Cd5S3SeTe [Imm2] was studied in mBEEF (remark: doubtful), where its hole mass (harmonic mean over directions) equals 0.629 m_e. Ru$_2$SiGe [P2$_1$, #4] was studied in HSE06, where its calculated band gap equals 0.63 eV. Experiment gives RuSi0.5Ge0.5 (alloy, P213) a band gap of 0.2 eV (electrical transport).